Calculated properties

* delta-TiH2, O_H, 1 in 16: r2SCAN cell parameter a 4.458 angstrom, average of the 4 shortest interatomic distances from the doping site 1.946 angstrom, atomic volume change ΔΩ/Ω_0 3.331 %
* Mo4S3Se2Te3 (space group Cm), Bi_Te (site 3 of 3), 1 in 6: PBE+D3(BJ) cell parameter a 26.67 angstrom, unit-cell edge length b 3.275 angstrom, c-axis lattice parameter 5.682 angstrom, average of the 3 shortest interatomic distances from the doping site 2.882 angstrom, atomic volume change ΔΩ/Ω_0 -0.216 %
* γ-Si3N4 (space group Fd-3m): r2SCAN cell parameter a 7.731 angstrom; vs measured: a = 7.735 Å (cubic spinel (c-Si3N4), 300 K, synchrotron x-ray powder diffraction)
* orthorhombic MgGeN2: LDA cell parameter a 5.460 angstrom, unit-cell edge length b 6.565 angstrom, c-axis lattice parameter 5.135 angstrom; vs measured: a = 5.494, b = 6.611, c = 5.166 Å (wurtzite-derived orthorhombic, powder, on the paper's own axes)
* Ti6CN5 (space group Cmmm): PBE cell parameter a 4.255 angstrom, unit-cell edge length b 12.81 angstrom, c-axis lattice parameter 4.256 angstrom, mass density 5.286 g/cm3, ⟨d_NN⟩ 2.120 angstrom, smallest interatomic separation 2.105 angstrom
* Ge2S3Se, Te_S (site 2 of 3) in a sheet, 1 in 18: PBE cell parameter a 3.510 angstrom, unit-cell edge length b 6.070 angstrom, geometric thickness (center to center of the outermost atoms) 3.392 angstrom, average of the 3 shortest interatomic distances from the doping site 2.757 angstrom, per-atom area change ΔA/A_0 1.088 %
* GeSi7 (space group Pmm2), P_Ge, 1 in 4: PBEsol cell parameter a 3.843 angstrom, unit-cell edge length b 7.687 angstrom, c-axis lattice parameter 5.441 angstrom, average of the 4 shortest interatomic distances from the doping site 2.332 angstrom, atomic volume change ΔΩ/Ω_0 -1.204 %
* Zr2Ta5C7 (space group P-1), W substituting for Ta (site 1 of 3), 1 in 10: PBEsol cell parameter a 3.172 angstrom, unit-cell edge length b 5.500 angstrom, c-axis lattice parameter 9.526 angstrom, average of the 6 shortest interatomic distances from the doping site 2.233 angstrom, atomic volume change ΔΩ/Ω_0 -0.537 %
* Pd (space group Fm-3m): PBE cell parameter a 3.940 angstrom, mass density 11.56 g/cm3, ⟨d_NN⟩ 2.786 angstrom, avg. distance from Pd to its 12 NNs 2.786 angstrom; vs measured: a = 3.89 Å (fcc), density = 12 g/cm³ (cubic, 293 K)
* rutile SnO2 (space group P42/mnm): PBE cell parameter a 4.827 angstrom, c-axis lattice parameter 3.238 angstrom, mass density 6.633 g/cm3, ⟨d_NN⟩ 2.089 angstrom, smallest interatomic separation 2.089 angstrom; vs measured: a = 4.74, c = 3.19 Å (rutile), density = 6.99 g/cm³
* CaCd5O6 (space group C2/m), N substituting for O (next to 2 Ca and 4 Cd), 1 in 12: PBE cell parameter a 17.60 angstrom, unit-cell edge length b 3.407 angstrom, c-axis lattice parameter 5.852 angstrom, average of the 6 shortest interatomic distances from the doping site 2.392 angstrom, atomic volume change ΔΩ/Ω_0 0.365 %
* CdZn3S3Se (space group P3m1), under +3% of biaxial strain in the (0001) plane (on the ordered crystal's own axes): PBEsol cell parameter a 4.026 angstrom, c-axis lattice parameter 12.65 angstrom